DFT results

With HSE06 hybrid DFT, we obtain for a two-dimensional crystal of GeSb2Se2Te2 (R3m) (number of layers: 1) (remark: doubtful: the step to a band edge, which was taken from another method's bands, may not hold here) an ionization potential of 4.83 eV.
With EAM (force field), we obtain for the (0001) surface of W4Mo (R-3m) (film thickness 13.7 Å) a surface energy of 3.34 J/m².
Calculations on LaScTa2O8 (Cm) with SevenNet-l3i5 (machine-learned potential) yield a volume of 13.9 Å^3/atom.
With r²SCAN+rVV10, we obtain for the (100) surface of nickel monosilicide (Pmmn) (film thickness 17.7 Å) a near-Fermi-level density of states (DOS, window half-width ≈ 0.2 eV) of 0.285 states/eV per atom.
With r2SCAN meta-GGA, we obtain for In substituting for Cd in CdSiCTe (R3m) (1 in 7) a unit-cell parameter a of 3.926 Å, a c-axis length of 20.20 Å, a mean dopant–neighbour distance over the 3 closest atoms of 2.231 Å and a relative change in mean atomic volume of -0.159 %.
Calculations on LaMnSi2 (Cmcm) with GGA-PBEsol yield a volume of 18.0 Å^3/atom. Experiment gives it a volume of 18.86 Å³/atom (293 K, diffraction).
Calculations on the (110) surface of InSn (P4/mmm) (film thickness 4.7 Å) with r2SCAN meta-GGA yield a theoretical band-gap energy of 0.00 eV. Experimentally, bulk InSn (phase not stated) has a band gap of 0 eV (a metal, no gap).
Calculations on the (11-20) surface of hcp Re (P63/mmc) (9.6 Å film) with GGA-PBE yield an electron work function of 4.48 eV. Experiment gives the (11-20) surface of Re (P63/mmc) a work function of 5.08 eV (single crystal, (11-20) face, clean surface, field emission).
With PW91, we obtain for the (001) surface of RuCo (P2/m) (film thickness 12.7 Å) a near-Fermi-level density of states (DOS, window half-width ≈ 0.2 eV) of 1.481 states/eV per atom, an electron spin polarization in an energy window around E_F of -12.58 % and a maximum local spin moment of 1.554 Bohr magnetons.
Calculations on cesium hexaiodostannate (Fm-3m) with PBE0@PBE yield a theoretical direct gap E_g,dir of 1.696 eV.
With GGA-PBEsol, we obtain for a neutral vacancy on the In sublattice in Heusler LiAg2In (supercell size: 32 atoms) a near-Fermi-level density of states (DOS, window half-width ≈ 0.4 eV) of 0.283 states/eV per atom.
With r2SCAN meta-GGA, we obtain for SiGe2C2 (Cm) (remark: doubtful: it includes the strain energy of another functional's geometry) a formation energy per atom of 0.77 eV/atom.